PBEsol run on Fr3CsAt4 in Im-3m, cubic finished: volume = 50.6 Å³ per atom
PET-MAD-S 1.6 (machine-learned potential) run on LuSc2InN in P4/mmm, tetragonal finished: volume = 18.6 Å³ per atom
vdW-DF-cx run on chalcopyrite ZnSiAs2 in I-42d finished: volume = 22.2 Å³ per atom
r2SCAN+rVV10 run on rock salt PbTe in Fm-3m, cubic finished: volume = 34.2 Å³ per atom [measured: volume 29.18 Å³/atom (diffraction)]
PET-OMAD-S (machine-learned potential) run on RuGe2 in C2/m, monoclinic finished: volume = 15.2 Å³ per atom
PBEsol run on ScRu2P2 in I4/mmm finished: volume = 14.5 Å³ per atom
HSE03 run on ordered Sn0.5Si0.5P in I-42d, tetragonal finished: volume = 21.4 Å³ per atom
HSE06 run on Ir3Ga2Al in P4/mmm, tetragonal, (001) in-plane biaxial strain of +0.75% finished: volume = 13.7 Å³ per atom
HSE06 run on LaYRu2Co2B4 in C222, orthorhombic, +1.5% uniaxial deformation along [100] finished: volume = 14.0 Å³ per atom
SG4 run on MgTaN2 in R-3m finished: volume = 10.2 Å³ per atom
MACE-MPA-0 (machine-learned potential) run on ordered Rb0.5K0.5PbSb in P4mm, tetragonal finished: volume = 40.8 Å³ per atom
MACE-MPA-0 (machine-learned potential) run on CdPtSn2O6 in Cmmm finished: volume = 13.1 Å³ per atom
MACE-MPA-0 (machine-learned potential) run on ordered Ge0.625Si0.375 in Pm, monoclinic, (001) in-plane biaxial strain of +1.2% finished: volume = 22.6 Å³ per atom
CHGNet 0.3.0 (machine-learned potential) run on BaPt2Zn2 in I4/mmm, tetragonal, external pressure of 3 GPa finished: volume = 20.7 Å³ per atom
revTPSS run on Ca2AuBi in Fm-3m, cubic finished: volume = 26.8 Å³ per atom
PBEsol run on cubic HfO2 in Fm-3m, cubic finished: volume = 10.5 Å³ per atom [measured: volume 11.15 Å³/atom (diffraction)]
PBEsol run on gamma-TeO2, -2.4% uniaxial deformation along [100] finished: volume = 14.8 Å³ per atom [measured: unstrained TeO2 (P212121): volume 15.23 Å³/atom (diffraction)]
LAK run on ordered Sc0.5Al0.5N in R-3m, rhombohedral, external pressure of 12 GPa finished: volume = 9.5 Å³ per atom
PET-OMAD-S+D3(BJ) (machine-learned potential) run on PbBrI in R-3m, rhombohedral, (0001) in-plane biaxial strain of -1% finished: volume = 34.9 Å³ per atom
PBEsol run on Sc3SiSe2 in Immm, orthorhombic (remark: doubtful: it relaxed to a cell whose proportions differ from the given one's by over 8%) finished: volume = 19.7 Å³ per atom
SevenNet-l3i5 (machine-learned potential) run on LaYLuAlO6 in R3, rhombohedral finished: volume = 12.7 Å³ per atom
HSE06 run on V4FeW3 in Im-3m finished: volume = 13.7 Å³ per atom
r2SCAN run on AuPdSb in P2_13, cubic finished: volume = 20.8 Å³ per atom
HSE06 run on L12 CrPd3 in Pm-3m, cubic, -1.5% uniaxial deformation along [001] (remark: doubtful) finished: volume = 15.0 Å³ per atom
HSE06 run on BaNbNO2 in P4mm, tetragonal finished: volume = 14.7 Å³ per atom
PET-OMat-S (machine-learned potential) run on Mg2ZnO3 in Cc, monoclinic, (001) in-plane biaxial strain of +1.2% finished: volume = 12.5 Å³ per atom
PBEsol run on GaB2N2P in I-4m2, -1.5% biaxial strain in the (110) plane finished: volume = 9.4 Å³ per atom
PBEsol run on ordered Mg0.75Zn0.25S0.25Te0.75 in R3m, rhombohedral finished: volume = 29.0 Å³ per atom
HSE06+D3(BJ) run on GeSnS3Te in P3m1, -1% biaxial strain in the (0001) plane finished: volume = 21.4 Å³ per atom
r2SCAN run on Al3NP2 in P3m1, -2% biaxial strain in the (0001) plane finished: volume = 16.3 Å³ per atom
optB88-vdW run on MoPt in P-6m2 finished: volume = 15.6 Å³ per atom
PET-OMat-S (machine-learned potential) run on Al3Ni2 in Immm finished: volume = 13.4 Å³ per atom